Relaxed structures from a DFT study of La on Ge's site in GeO2 (P42/mnm)

They can include metastable forms and reference structures, such as a clean host or a free molecule. Learned potentials proposed many of the starting structures, and made any amorphous part.

A periodic cell (Ge31LaO64, charge +1), relaxed in HSE06 with forces of up to 0.17 eV/Å left:
96
Lattice="0 8.8233 -5.7402 8.8233 0 -5.7402 -8.8233 0 -5.7402" pbc="T T T"
O 0.858 7.961 -15.611
O -1.363 7.478 -14.352
O 1.358 5.729 -14.322
O 3.061 7.435 -14.32
Ge 0.076 8.787 -14.22
O 0.855 3.527 -12.906
O -0.857 5.243 -12.896
Ge -2.194 6.629 -12.91
Ge 2.223 6.566 -12.897
O 5.277 7.933 -12.917
O -3.556 7.962 -12.899
O 0.883 7.927 -12.842
La -0.327 0.318 -11.47
O -1.311 2.97 -11.48
Ge 0.034 4.405 -11.474
Ge -4.495 4.489 -11.473
O 1.377 5.729 -11.466
O -3.074 5.752 -11.484
O -1.345 7.442 -11.472
O 3.089 7.44 -11.482
O -5.811 7.505 -11.461
Ge -4.42 8.805 -11.463
Ge 0.008 8.808 -11.474
Ge 4.412 8.782 -11.472
O -3.598 3.601 -10.062
Ge -2.207 6.587 -10.058
Ge 2.251 6.593 -10.05
O 0.891 7.934 -10.105
Ge 2.304 2.239 -10.009
Ge -2.383 2.278 -10.012
O 0.884 3.54 -10.03
O 5.274 3.531 -10.003
O -0.864 5.199 -10.049
O -5.31 5.289 -10.033
O 3.57 5.262 -10.035
Ge 6.588 6.529 -10.038
Ge -6.683 6.647 -10.025
O -3.561 7.941 -10.035
O 5.29 7.962 -10.041
O -0.862 1.252 -9.544
Ge 0.032 8.741 -8.728
O 1.433 1.337 -8.563
O -3.142 1.381 -8.581
O -5.752 3.058 -8.62
O -1.363 3.051 -8.585
O 3.093 3.083 -8.574
O 7.435 3.135 -8.626
Ge -8.807 4.412 -8.602
Ge -4.453 4.425 -8.598
Ge 0.087 4.439 -8.616
Ge 4.391 4.447 -8.609
O -3.089 5.724 -8.632
O 5.758 5.746 -8.587
O 1.381 5.756 -8.627
O -1.344 7.384 -8.643
O 3.089 7.459 -8.625
Ge -4.445 8.731 -8.591
Ge 4.405 8.8 -8.604
O 0.857 7.96 -7.336
O -5.245 0.844 -7.172
O 3.619 0.858 -7.158
Ge -6.536 2.229 -7.169
Ge 6.538 2.378 -7.194
O -3.537 3.543 -7.203
O 0.877 3.555 -7.171
O -5.269 5.246 -7.172
O -0.869 5.193 -7.212
O 3.527 5.304 -7.173
Ge -2.245 6.512 -7.197
Ge 2.171 6.676 -7.182
O -0.851 0.829 -7.113
Ge -2.242 2.156 -7.138
Ge 2.23 2.201 -7.149
O 5.215 3.592 -7.145
O -1.347 3.056 -5.755
O -1.447 7.235 -5.756
O -3.063 1.341 -5.712
O 1.374 1.339 -5.735
O 5.847 1.305 -5.728
O -7.243 1.442 -5.71
O -5.675 3.11 -5.728
O 3.065 3.068 -5.723
Ge -4.385 4.378 -5.733
Ge 0.011 4.413 -5.744
O -3.117 5.668 -5.738
O 1.312 5.805 -5.745
O -0.836 0.844 -4.354
O -5.2 0.863 -4.255
O 3.574 0.85 -4.311
Ge -2.162 2.236 -4.328
Ge 2.188 2.188 -4.297
O 0.855 3.55 -4.307
O -0.852 5.238 -4.294
O -3.058 1.357 -2.881
O 1.339 1.356 -2.855
O -1.257 0.855 -1.924

A periodic cell (Ge31LaO64, charge +1), relaxed in DD-RSH-CAM with forces of up to 0.15 eV/Å left:
96
Lattice="0 8.8233 -5.7402 8.8233 0 -5.7402 -8.8233 0 -5.7402" pbc="T T T"
O 0.87 7.972 -15.594
O 1.373 5.75 -14.324
O 3.081 7.447 -14.316
O -1.365 7.457 -14.348
Ge 4.404 8.796 -14.336
Ge 0.082 8.785 -14.21
O 0.868 3.548 -12.913
O -0.86 5.225 -12.91
Ge -2.203 6.624 -12.905
Ge 2.238 6.578 -12.898
O 5.284 7.948 -12.908
O -3.566 7.958 -12.907
O 0.884 7.935 -12.838
O -1.366 2.994 -11.474
Ge 0.012 4.401 -11.473
Ge -4.485 4.502 -11.473
O 1.373 5.732 -11.474
O -3.071 5.766 -11.473
O -1.347 7.436 -11.473
O 3.084 7.425 -11.474
O -5.816 7.492 -11.473
Ge -4.441 8.794 -11.473
Ge 0.007 8.807 -11.473
Ge 4.396 8.753 -11.474
O -3.607 3.599 -10.06
O 0.885 7.934 -10.109
Ge 2.287 2.226 -10.028
Ge -2.374 2.298 -10.017
O 0.868 3.548 -10.034
O 5.286 3.549 -10.002
O -0.86 5.224 -10.037
O 3.559 5.246 -10.033
O -5.301 5.293 -10.034
Ge 6.566 6.503 -10.023
Ge -2.203 6.624 -10.042
Ge 2.239 6.578 -10.05
Ge -6.664 6.664 -10.02
O 5.284 7.949 -10.039
O -3.566 7.958 -10.04
O -0.87 1.233 -9.555
Ge 0.084 8.783 -8.737
O 1.421 1.348 -8.563
O -3.135 1.386 -8.59
O 5.688 1.387 -8.616
O -1.355 3.029 -8.592
O -5.743 3.068 -8.621
O 3.081 3.068 -8.586
Ge -8.749 4.434 -8.594
Ge -4.45 4.429 -8.597
Ge 0.076 4.436 -8.613
Ge 4.373 4.429 -8.61
O -3.077 5.737 -8.629
O 5.746 5.737 -8.578
O 1.374 5.751 -8.623
O 3.082 7.447 -8.632
O -1.365 7.457 -8.6
Ge 4.403 8.796 -8.611
O 0.871 7.971 -7.352
O -5.249 0.835 -7.181
Ge -6.536 2.226 -7.179
Ge 2.223 2.199 -7.153
Ge 6.45 2.3 -7.19
O -3.537 3.548 -7.204
O 0.866 3.556 -7.166
O -5.264 5.245 -7.174
O -0.876 5.182 -7.204
O 3.523 5.293 -7.173
Ge -2.257 6.503 -7.184
Ge 2.16 6.665 -7.186
O -0.849 0.816 -7.113
O 3.6 0.846 -7.141
Ge -2.241 2.156 -7.142
O 5.216 3.6 -7.146
La 8.473 0.248 -5.732
O -3.087 1.326 -5.732
O 1.375 1.35 -5.733
O 5.866 1.272 -5.734
O -7.288 1.468 -5.733
O -1.368 3.019 -5.733
O -5.674 3.099 -5.733
O 3.067 3.073 -5.733
Ge -4.392 4.369 -5.733
Ge -0.005 4.391 -5.733
O -3.137 5.664 -5.733
O 1.297 5.814 -5.733
O -1.452 7.182 -5.734
O -0.848 0.816 -4.353
O -5.249 0.836 -4.285
O 3.6 0.846 -4.326
Ge -2.24 2.157 -4.323
Ge 2.223 2.199 -4.314
O 0.866 3.556 -4.301
O -0.876 5.182 -4.263
O 1.421 1.347 -2.903
O -1.355 3.028 -2.873
O -0.87 1.23 -1.911
